Simulation summary

Calculations on L21 Cu2MnAl with vdW-DF2 yield a Mn spin moment of 3.43 μ_B. Experimentally, Cu2MnAl (Fm-3m) has an ordered moment of 3.7 μB (for Mn, 77 K, neutron diffraction).

Calculations on CuFeSe2 (P-42m) with r²SCANh yield a formation energy from the elements of -0.45 eV/atom.